Computed values

Nb2HfCN2 (#164), Zr on the Hf site (Zr_Hf), 1 in 4
functional: PBEsol
substitutional energy: 0.0 eV

Al2CuAg (#44)
functional: EAM (force field)
remark: doubtful: it relaxed to a cell whose proportions differ from the given one's by over 8%
lowest zone-centre optic mode frequency (negative when imaginary): 99.67 cm⁻¹

BiAuTe4 (#10)
functional: PBEsol
lowest zone-centre optic mode frequency (negative when imaginary): 33.17 cm⁻¹

Al2In2AsP2Sb (#6)
functional: PBEsol
Vickers hardness (empirical model): 4.776 GPa
aggregate compressional wave velocity VP: 4.896 km/s
aggregate shear-wave velocity VS: 2.679 km/s
Debye temperature from elastic constants: 302.0 K

GeSi5C6 (#156), neutral Ge-on-Si antisite defect (Ge_Si) (site 4 of 5), 48-atom cell
functional: PBE
theoretical largest gap near EF: 1.668 eV
theoretical E_gap (HOMO-LUMO): 1.668 eV

ordered Al0.5In0.5N (#123)
functional: PBEsol+D3
remark: doubtful: it includes the strain energy of another functional's geometry
formation energy referenced to the Fm-3m phases of AlN and InN: 268.2 meV per atom

AlGaO3 (#161), (11-20) surface plane, 4.9 Å film
functional: PBE
theoretical direct band gap: 2.049 eV
experiment: AlGaO3 (alloy, R-3c): band gap = 6.45 eV (film, XPS energy-loss onset)

ordered Sn0.1Si0.9 (#8), neutral Si vacancy defect (v_Si) (site 3 of 9), 30-atom cell
functional: r2SCAN
mean radial shift ⟨Δr⟩ of the defect's first neighbours (negative if inward): -0.581 angstrom
displacement d_max of the most displaced host atom: 2.177 angstrom

TiS2 (#164), free-standing 2D crystal, 1 layer
functional: PBE+D3(BJ)
avg. NN distance rNN: 2.415 angstrom
vertical distance between the top and bottom atoms: 2.868 angstrom
a-axis lattice constant: 3.366 angstrom

Hf3ZrS7Se (P1), Nb substituting for Hf (site 2 of 3), 1 in 6
functional: HSE06
theoretical largest gap near EF: 0.312 eV
theoretical E_gap (HOMO-LUMO): 0.000 eV

η2-AlCu (C2/m), (100) surface, 13.7 Å film
functional: PET-OMAD-S (machine-learned potential)
E_surf: 1.4 J/m^2

ZrHf3C3N (#160), B on the C site (B_C) (site 3 of 3), 1 in 12
functional: PBEsol
N(E) within ~0.4 eV of EF: 0.166 states/eV per atom

W2GaCuO8 (#3), neutral W vacancy defect (v_W) (6-fold site), 24-atom cell
functional: PBE
mean radial shift ⟨Δr⟩ of the defect's first neighbours (negative if inward): 0.216 angstrom
displacement d_max of the most displaced host atom: 0.387 angstrom

TiZr2HfSe8 (#10), free-standing 2D crystal, 2 layers
functional: r2SCAN+rVV10
CBM depth below vacuum: 5.4 eV

AgNO2 (#44), Au on the Ag site (Au_Ag), 1 in 8
functional: r2SCAN+D3(BJ)
a-axis lattice constant: 3.205 angstrom
lattice constant b: 6.439 angstrom
c-axis length: 5.092 angstrom
average distance from the dopant site to its 3 nearest neighbors: 2.267 angstrom
volumetric strain based on volume per atom: 1.660 %

V2Nb2CN3 (#8), (010) surface plane, 6.1 Å film
functional: r2SCAN
remark: doubtful: it includes the strain energy of another functional's geometry
E_surf: 2.5 J/m^2